[HSE06@PBE] tetragonal ordered Sn0.1Si0.4Ge0.5 (No. 119): calculated largest E_g near the Fermi energy = 0.719 eV, calculated energy separation between the highest filled and lowest empty states = 0.719 eV
[PBEsol] monoclinic NbTaO5(010) slab (No. 8), t_film = 9.6 Å (remark: doubtful: it includes the strain energy of another functional's geometry): surface energy = 0.93 J/m²
[r2SCAN+D3(BJ)] rhombohedral ordered InTe0.5Se0.5 (No. 160): effective mass of electrons = 0.08 m₀
[PBEsol] HfTiSi4 (F222), neutral Si vacancy (10-fold site), 36-atom cell: density of states N(E) averaged over approximately E_F ± 0.4 eV = 0.417 states/eV per atom
[PBE] GeSi5N8 (I-4), neutral N interstitial, 28-atom cell, from the pure elements: ΔE_f = 4.45 eV
[AM05] orthorhombic CuAgAs2Te2 (No. 31), P_Te (next to 3 Ag and 1 As), 1 of 8 replaced (remark: doubtful: it includes the strain energy of another functional's geometry): substitutional energy = 0.15 eV
[BLYP+D3(BJ)] InGaSe2 (R3m), sheet, 1 layer: calculated minimum direct energy gap = 1.552 eV
[PBE] monoclinic Mo2WNb2(110) slab (No. 12), t_film = 4.2 Å (remark: doubtful: it includes the strain energy of another functional's geometry): surface energy = 2.74 J/m²
[HSE06@PBE] monoclinic ZnCdMgO3 (No. 8): calculated bandgap = 2.33 eV
[HSE06@PBE] rhombohedral indium sulphide(0001) slab (No. 167), t_film = 8.8 Å: calculated bandgap = 2.69 eV [experiment: bulk In2S3 (β, I41/amd): band gap = 2.1 eV (indirect)]
[PBE] orthorhombic ordered Hf0.25Zr0.75 (No. 44): average bond length from Zr to its 12 closest atoms = 3.200 Å
[PBEsol] Y3In2Ga2AlN8 (C222): average volume per atom = 12.2 Å^3/atom
[PBE] trigonal PtPd3Te4(10-10) slab (No. 164), t_film = 10.8 Å (remark: doubtful: it includes the strain energy of another functional's geometry): surface energy = 0.39 J/m²
[PBE] Tl2WCl6 (Fm-3m), (111) surface, 17.4 Å film: work function = 4.47 eV
[EAM (force field)] monoclinic FeNi (No. 12): average volume per atom = 11.2 Å^3/atom [experiment: FeNi (P4/mmm): volume = 11.49 Å³/atom (diffraction)]
[AM05] Heusler Pd2LiGe (No. 225): density of states N(E) averaged over approximately E_F ± 0.4 eV = 0.449 states/eV per atom